DFT results

Mg4RhZn [I4/mcm, #140] by DFT (r2SCAN) → small-sphere absorption in water over the 400–700 nm range 20 μm²/μm³, small-sphere absorption in water over the 700–1350 nm range 4.3 μm²/μm³
KTlMoCl6 [P-31c, #163] by hybrid DFT (HSE06) → calculated min. direct gap 1.59 eV
TlPbNpCl6 [P-31c, #163] by r²SCAN+U → number of electrons in occupied 6d states per Np atom 1.6, number of electrons in occupied 5f states per Np atom 4.2, occupied Np 5f band centre relative to the VBM -0.30 eV, number of electrons in occupied 3p states per Cl atom 5.4, occupied Cl 3p band centre relative to the VBM -3.17 eV
K2PbHgI6 [P1, #1] by r²SCAN+rVV10 → mean Bader effective charge Q_B of K 0.85 e, mean Bader effective charge Q_B of Pb 0.98 e, mean Bader effective charge Q_B of Hg 0.50 e, mean Bader effective charge Q_B of I -0.53 e
Y2NiIr2 [Immm, #71] by DFT (r2SCAN) → shear elastic modulus 42.1 GPa, Young modulus 115 GPa, lateral contraction ratio ν 0.37, theoretical density 10.8 g/cm3, bulk modulus (K) 144 GPa, Ranganathan–Ostoja-Starzewski anisotropy index 0.96
BaSc2Pt2 [I4/mmm] by DFT (r2SCAN) → small-sphere absorption in water over the 400–700 nm range 24 μm²/μm³, small-sphere absorption in water over the 700–1350 nm range 5.8 μm²/μm³
HfSb [Cmcm, #63] by DFT (r2SCAN) → atomic volume 23 Å³/atom
K2Ag2PuSe4 [C2/m, #12] by r²SCAN+rVV10 shifted to the HSE06 gap → long-wavelength limit of the optical refractive index n_∞ 2.78, electronic part of the relative permittivity (ε_el) 7.71, refractive index at a wavelength of 589 nm 2.49, long-wavelength birefringence 0.539, 589 nm birefringence 0.186, E_onset (direct absorption, α = 1/μm) 1.15 eV
BaSn4(PO4)6 [R-3, #148] by r²SCAN shifted to the HSE06 gap → refractive index for 589 nm light polarised normal to the c axis 1.64, refractive index n in the crystallographic c direction at λ = 589 nm 1.66
EuPtGe [P213, #198] by DFT (r2SCAN) → volume dependence of the magnetic moment, ∂ln m/∂ln V 0.07, bulk modulus (K) 83.7 GPa
Ba4Sr2Ca5 [Pbam, #55] by DFT (r2SCAN) → d_NN(Sr–Ca) 3.92 angstrom, d_NN(Ba–Ca) 4.12 angstrom, d_NN(Ba–Sr) 4.14 angstrom, smallest calcium–calcium separation d_min 4.21 angstrom
NaHgAuSe2 [Pccm] by r²SCAN+rVV10 → mean Bader effective charge Q_B of Na 0.85 e, mean Bader effective charge Q_B of Hg 0.46 e, mean Bader effective charge Q_B of Au -0.22 e, mean Bader effective charge Q_B of Se -0.54 e
Pd2RuF8 [C2/m, #12] by DFT (r2SCAN) → average spin moment m_s per Pd site including the moments it induces 2 μB, average spin moment m_s per Ru site including the moments it induces 2 μB
TiZn2Ga [P4/mmm] by DFT (r2SCAN) → wavelength at the reflectance minimum 400 nm, reflectivity at the dip wavelength 37 %
Ni3RhPt4 [I4/mmm, #139] by DFT (r2SCAN) → worst-axis resistivity scaling figure of merit ρ_0 × λ 8.23 ×10⁻¹⁶ Ω m², current spin polarization -16 %
Sr2PtGe3 [Fmmm, #69] by DFT (r2SCAN) → Im ε_inter at ħω = 3 eV 11, Im ε_inter at ħω = 5 eV 6.3
K2YF5 [Pnma, #62] by DFT (r2SCAN) → electron DOS effective mass 0.56 m_e, effective DOS N_c (T = 300 K) 1e+19 per cm³, energy separation to the next conduction band 0.67 eV, hole effective mass 19 m_e, valence band DOS mass 17 m_e, valence band effective density of states N_v at 300 K 1.8e+21 per cm³
Cu2Mn3O8 [C2, #5] by r²SCAN+U → spin splitting between the valence band edges 0.16 eV, spin splitting between the conduction band edges 0.93 eV
Ta2C [Pbcn] by DFT (r2SCAN) → elastic modulus c11 501 GPa, elastic modulus c12 199 GPa, elastic modulus c13 161 GPa, elastic modulus c22 438 GPa, elastic modulus c23 201 GPa, elastic modulus c33 474 GPa
MgFe6Ge6 [P6/mmm] by DFT (r2SCAN) → max. atomic-sphere spin moment m_s 2.49 μB, min E(other magnetic orders) − min E(altermagnetic orders) -291 meV per magnetic atom [lab value: ordered moment 1.59 μB (for Fe, powder neutron diffraction)]
BaCd2(PO4)2 [R-3, #148] by DFT (r2SCAN) → E_hull 17 meV per atom, E_coh 4.99 eV/atom, theoretical density 5.36 g/cm3
MnSc2CrO6 [P21/c, #14] by hybrid DFT (HSE06) → calculated min. direct gap 3.17 eV
Ca3Fe2N4 [Imm2, #44] by hybrid DFT (HSE06) → calculated band gap E_g 2.1 eV
La3ScSb4 [P2/c, #13] by r²SCAN+rVV10 → d_NN(Sc–Sb) 3.05 angstrom, d_NN(La–Sb) 3.18 angstrom
CsAgZnCl5 [C2/c, #15] by r²SCAN+rVV10 → E_f -1.4 eV/atom
LaIrP [P213] by DFT (r2SCAN) → elastic modulus c11 164 GPa, elastic modulus c12 121 GPa, elastic modulus c44 41.7 GPa
Tl4Zn3F10 [I4/mmm, #139] by DFT (r2SCAN) (remark: elastically unstable) → theoretical density 7.76 g/cm3
Ni2SbTe [Pbcm, #57] by DFT (r2SCAN) → plasma frequency ω_p 4.28 eV, rms electron group velocity at E_F 4.96 ×10⁵ m/s, ρλ 14.4 ×10⁻¹⁶ Ω m², lowest free-carrier plasma energy 4.05 eV, largest principal value of ω_p 4.55 eV, ρ_0λ along the best axis 12.9 ×10⁻¹⁶ Ω m²
AgGaCr2O8 [P-3, #147] by r²SCAN shifted to the HSE06 gap → refractive index for 589 nm light polarised normal to the c axis 2.32, refractive index n in the crystallographic c direction at λ = 589 nm 2.25
Rb4Bi2O5 [Cm, #8] by DFT (r2SCAN) → m* of holes at 9° from the a-axis 6.0 m_e, effective mass of holes in the b direction 12 m_e, hole effective mass at 9° from the c* axis 16 m_e
La6Ag2CN [P21/c, #14] by DFT (r2SCAN) → EFG tensor eigenvalue V_zz for C -0.44 ×10²¹ V/m², asymmetry parameter of the electric field gradient at C 0.82, EFG tensor eigenvalue V_zz for N -0.86 ×10²¹ V/m², asymmetry parameter of the electric field gradient at N 0.10, N NQCC (absolute value) 0.426 MHz, highest pure quadrupole resonance frequency of nitrogen 0.330 MHz
Cr2VO5 [I41/amd, #141] by r²SCAN+U → mean Bader effective charge Q_B of Cr 1.88 e, mean Bader effective charge Q_B of V 2.16 e, mean Bader effective charge Q_B of O -1.18 e